Within PBE+D3(BJ), a two-dimensional crystal of BiSbTe₃ (isotropic in-plane strain of +3%) (remark: doubtful) is found to have a hole effective mass (harmonic mean over directions) of 0.346 m0. Within PBE, trigonal EuSiN₂ (P3m1, no. 156) is found to have a volume of 14.0 Å^3/atom. Within PBEsol, Cs2YAsSe (P-6m2) (+0.8% uniaxial strain along [11-20]) is found to have an energy relative to the unstrained structure of 0.026 meV atom⁻¹ and a uniaxial stress σ (positive in tension) of 0.035 GPa. hexagonal MgY₂Te₄ (P6̄m2, no. 187) was studied in GW (G₀W₀@PBEsol), where its calculated minimum vertical band gap equals 2.065 eV. Experimentally, TiZn (Pm-3m) has a = 3.146 Å (B2 (CsCl type)). Within PBE, B2 TiZn (Pm3̄m, no. 221) is found to have a crystallographic density D_x of 6.043 g/cc, a mean nearest-neighbour distance of 2.724 angstrom, a lattice parameter a of 3.145 angstrom and a ⟨d⟩ from the Zn site to its 8 NNs of 2.724 angstrom. Within PBEsol, tetragonal Sr₂ZrRuO₆ (I4/m, no. 87) (under biaxial strain of +3.6% in the (001) plane, other dimensions fixed) is found to have a net spin moment of 0.20 μ_B/atom. orthorhombic BaLaAg₁₀ (Pmmm, no. 47) was studied in PET-MAD-S 1.6 (machine-learned potential), where its bulk modulus equals 61 GPa. When In2O3 (R-3c) is measured, the highest zone-centre phonon is 590 cm⁻¹ (the highest Raman-active mode, of Eg symmetry, at room temperature, by Raman scattering, on a powder). Within PET-OMAD-S (machine-learned potential), corundum-type indium(III) oxide (R3̄c, no. 167) ((0001)-plane biaxial strain: +2%) (remark: without LO-TO splitting) is found to have a top zone-centre optical mode of 561 cm-1. L12 Fe₃Pd (in the ferromagnetic phase) was studied in PBEsol, where its N(E) within ~0.4 eV of E_F equals 1.118 states/eV per atom, its spin polarization near the Fermi level equals -50.41 % and its max. atomic spin moment m_s equals 2.630 μ_B. Within r2SCAN, Ru2Rh (Cmcm) (-3% biaxial strain in the (100) plane) is found to have a strain along the (100) plane normal of 2.421 %. When unstrained Cs2SnBr3I3 (cubic, Fm-3m) is measured, the band gap is 1.43 eV. rhombohedral Cs₂SnBr₃I₃ (R3m, no. 160) ((112̄0)-plane biaxial strain: +2%) was studied in HSE06@PBE, where its calculated minimum vertical band gap equals 1.414 eV. NiAl (P-6m2) (on the lattice of NiPt) was studied in PBEsol, where its net spin moment equals 0.00 μ_B/atom. Within PBE, a two-dimensional crystal of TiSnSe₄ (isotropic in-plane strain of +0.75%) is found to have a mean nearest-neighbour distance of 2.620 angstrom, a distance between the outermost atomic planes of 3.139 angstrom, a shortest Sn–X distance (X in the first shell) of 2.730 angstrom and a first-shell Sn bond distance (max.) of 2.785 angstrom. monoclinic ordered PtGe₀.₂₅Si₀.₇₅ (Pm, no. 6) ((010)-plane biaxial strain: -0.5%) was studied in PBEsol, where its lattice parameter a equals 5.599 angstrom, its b equals 3.646 angstrom, its c equals 5.942 angstrom, its crystallographic density D_x equals 12.83 g/cc, its mean nearest-neighbour distance equals 2.426 angstrom and its shortest Ge–X distance (X in the first shell) equals 2.499 angstrom. CdZn2Te3 (P63mc) was studied in PBE0@PBE, where its calculated band gap equals 2.45 eV. RuCo2Cu (Cm) (+3% biaxial strain in the (100) plane) was studied in LDA, where its net spin moment equals 0.79 μ_B/atom. trigonal ordered Ga₀.₅Al₀.₅P (P3m1, no. 156) ((112̄0)-plane biaxial strain: +1.2%) was studied in PBEsol (remark: doubtful), where its CBM effective mass equals 0.29 m0. Within PBE+D3(BJ), monoclinic ordered W₀.₅Mo₀.₅S₂ (Pm, no. 6) ((001)-plane biaxial strain: +0.5%) is found to have a static dielectric constant ε_0 of 12.6. Within r2SCAN, orthorhombic PtNiGeSi (Pmn2₁, no. 31) (shear strain of +0.75% between the [100] and [010] directions) (remark: doubtful: it includes the strain energy of another functional's geometry) is found to have an energy relative to the unstrained structure of 0.217 meV atom⁻¹. Within PBEsol, a two-dimensional crystal of platinum diselenide (uniaxially strained in-plane by +0.5%, normal to a shortest lattice vector) (remark: doubtful) is found to have a CBM effective mass of 0.28 m0. LuNi2Ge2 (I4/mmm) was studied in r2SCAN, where its lowest zone-center optical phonon frequency (negative if imaginary) equals 78.48 cm-1. Within PET-OMat-S (machine-learned potential), C2GeSi5 (Cm) is found to have a formation enthalpy of 0.41 eV atom⁻¹. Within PBE+D3(BJ), monoclinic Ta₂WMoS₈ (Cm, no. 8) (shear strain of +1.5% between the [010] and [100] directions) is found to have a mean nearest-neighbour distance of 2.420 angstrom, a shortest W–X distance (X in the first shell) of 2.416 angstrom and a first-shell W bond distance (max.) of 2.423 angstrom. hexagonal Ti₃Ni₁₂Al (P6̄m2, no. 187) was studied in PBE, where its volume equals 11.6 Å^3/atom.